ZrHfBaCaO₆ (Pm, no. 6) was studied in DFT (PBEsol), where its theoretical minimum direct energy gap equals 3.638 eV.
ZnCdSi (P6̄m2, no. 187) (at a pressure of 8 GPa) was studied in DFT (PBEsol), where its DOS near EF (about ±0.2 eV) equals 0.349 states/eV per atom.
Within PBE+D3(BJ), Sn₂Ba₃ (P4₃2₁2, no. 96) (remark: doubtful: the k-points may have missed a band edge, or a crossing of bands) is found to have a CBM effective mass of 1.24 m₀.
MnCoPdNi (Pmm2) was studied in DFT (PBE), where its a-axis lattice constant equals 2.683 Å, its b lattice parameter equals 3.606 Å, its unit cell dimension c equals 5.304 Å, its density ρ equals 9.029 g/cm^3 and its average nearest-neighbour interatomic distance equals 2.499 Å.
Within DFT (PBEsol), SnHfO₄ (Cmmm, no. 65) (at a pressure of 5 GPa) is found to have an a-axis lattice constant of 6.710 Å, a b lattice parameter of 6.764 Å, a unit cell dimension c of 3.180 Å, a density ρ of 8.311 g/cm^3, an average nearest-neighbour interatomic distance of 2.054 Å and a shortest bond length from Hf to its first coordination sphere of 2.057 Å.
Within GLLB-SC, BaAl2ZrO6 (R32) (at 6 GPa) is found to have a theoretical minimum direct energy gap of 5.598 eV.
Within HSE06 hybrid DFT, ordered CsCl₀.₅Br₀.₅ (P4/mmm, no. 123) (-1.5% biaxial strain parallel to (001)) is found to have a theoretical energy band gap of 6.27 eV.
Within MEAM (force field), Co3Cu (P-3m1) (+0.75% biaxial strain in the (11-20) plane) is found to have a volume per atom of 11.4 Å3/atom.
Within DFT-LDA, NbTa₂N₃ (Cm, no. 8) (-2.4% biaxial strain parallel to (001)) is found to have a strain energy Es of 31.94 meV atom⁻¹ and a mean in-plane stress σ∥ (positive = tensile) of -21.24 GPa.
Within rev-vdW-DF2, aluminum nitride (P6̄m2, no. 187) is found to have a Hill-averaged shear modulus GH of 49.16 GPa, an E_VRH of 127.3 GPa, a c11 of 402.7 GPa, a c12 of 274.6 GPa and a c13 of 31.83 GPa. When AlN (P63mc) is measured, the shear modulus is 135 GPa (isotropic average of measured elastic constants) and the Young's modulus is 345 GPa (298 K).
PbSi₄C₅ (R3m, no. 160) was studied in GFN1-xTB (tight binding), where its bulk modulus B0 equals 180 GPa.
Within DFT (PBEsol), cubic Laves phase Ni₂Zr (at a pressure of 3 GPa) is found to have a DOS near EF (about ±0.2 eV) of 1.017 states/eV per atom.
ordered Al₀.₅Ga₀.₅As (P3m1, no. 156) (in the AlGaP₂ lattice) was studied in DFT (PBE), where its average nearest-neighbour interatomic distance equals 2.383 Å and its average As-site bond length (4 nearest neighbors) equals 2.384 Å.
Within PET-MAD-S 1.6+D3(BJ) (machine-learned potential), PbSiC₂ (R3m, no. 160) is found to have a formation energy from the elements of 0.82 eV/atom.
Within SevenNet-0 (machine-learned potential), Zr₅C₂N₃ (C2/m, no. 12) (under +3.6% shear between [010] and [100]) is found to have a strain energy Es of 7.225 meV atom⁻¹ and a stress in shear of 5.100 GPa.
Cu2SnS3 (Cc) (-1% biaxial strain in the (001) plane) was studied in DFT (PBE), where its a-axis lattice constant equals 6.642 Å, its b lattice parameter equals 11.50 Å, its unit cell dimension c equals 6.776 Å, its density ρ equals 4.651 g/cm^3, its average nearest-neighbour interatomic distance equals 2.327 Å and its shortest bond length from Sn to its first coordination sphere equals 2.430 Å. Experiment gives Cu2SnS3 (Cc) a = 6.65, b = 11.53, c = 6.66 Å (powder, on the paper's own axes). Experiment gives unstrained Cu2SnS3 (monoclinic, Cc) a density of 4.708 g/cm³ (X-ray density).
Within DFT (PBEsol), Cu₅AgPt₂ (Cmmm, no. 65) is found to have a DOS near EF (about ±0.2 eV) of 0.378 states/eV per atom.
Within GW (G0W0@PBE), AlB₂N₃ (Cm, no. 8) is found to have a theoretical minimum direct energy gap of 4.683 eV.
MnNa₆As₃P (P6₃mc, no. 186) was studied in DFT (PBE), where its largest local magnetic moment (spin contribution) equals 1.980 Bohr magnetons.
CSi₃O₈ (Fmm2, no. 42) was studied in DFT (PBE), where its density ρ equals 1.948 g/cm^3, its average nearest-neighbour interatomic distance equals 1.518 Å, its a-axis lattice constant equals 5.080 Å, its b lattice parameter equals 12.52 Å, its unit cell dimension c equals 12.02 Å and its average C-site bond length (4 nearest neighbors) equals 1.383 Å.
Within r2SCAN+D3(BJ), Bi₅SbSe₄Te₅ (P3m1, no. 156) is found to have a volume per atom of 31.8 Å3/atom.
Pd₂CoSi₆ (I4/mmm, no. 139) was studied in PW91, where its DOS near EF (about ±0.2 eV) equals 0.232 states/eV per atom.
Within DFT (PBEsol), NbTaAg₂O₆ (R3, no. 146) (+3.6% biaxial strain parallel to (0001)) is found to have a theoretical minimum direct energy gap of 1.918 eV.
alpha-CsCl (Pm-3m) (+0.5% biaxial strain in the (111) plane) was studied in GW (G0W0@PBE), where its theoretical minimum direct energy gap equals 7.830 eV. Measurements on unstrained CsCl (Pm-3m) find a band gap of 8.3 eV.
HfSnTe2Se2 (C2) was studied in PET-MAD-S 1.6+D3(BJ) (machine-learned potential), where its volume per atom equals 34.6 Å3/atom.
Within DFT (PBE), B2 CoAl (Pm3̄m, no. 221) is found to have a Hill-averaged Poisson ratio of 0.247, a polycrystalline longitudinal elastic wave velocity vl of 7.281 km s⁻¹, a speed of sound (shear waves, polycrystal) of 4.223 km s⁻¹ and a θD from the mean sound velocity of 616.4 K. Measurements on CoAl (Pm-3m) find a Debye temperature of 630 K (calorimetric, adiabatic low-temperature calorimetry).
Within r2SCAN+D3(BJ), rock-salt lithium chloride (Fm3̄m, no. 225) is found to have a density ρ of 2.202 g/cm^3, an a-axis lattice constant of 5.038 Å and a minimum distance from Li to any other atom of 2.519 Å. Experiment gives LiCl (Fm-3m) a density of 2.07 g/cm³ (rock-salt) and a = 5.11 Å (NaCl type, derived from density with Avogadro number 6.2e23, from measured density).
Within DFT (PBE), rutile VO2 (P42/mnm) is found to have a magnetic moment of 0.33 Bohr magnetons per atom.
Within GFN1-xTB (tight binding), gallium nitride (Fmm2, no. 42) (at a pressure of 1.5 GPa) (remark: doubtful: it relaxed to a cell whose proportions differ from the given one's by over 8%) is found to have a lowest optical phonon frequency at Γ (imaginary shown as negative) of -206.9 cm⁻¹.
indium nitride (F4̄3m, no. 216) (-2.4% biaxial strain parallel to (001)) was studied in GFN1-xTB (tight binding), where its lowest optical phonon frequency at Γ (imaginary shown as negative) equals 433.7 cm⁻¹.
Within MACE-MPA-0 (machine-learned potential), C15 NbCo2 (Fd-3m) is found to have a volume per atom of 12.8 Å3/atom. Experimentally, it has a volume of 12.95 Å³/atom (diffraction).
A 2D sheet of MoWSe₃Te (uniaxially strained by +1.5% along a shortest lattice vector) was studied in DFT (PBE) (remark: doubtful), where its ionization potential equals 5.26 eV.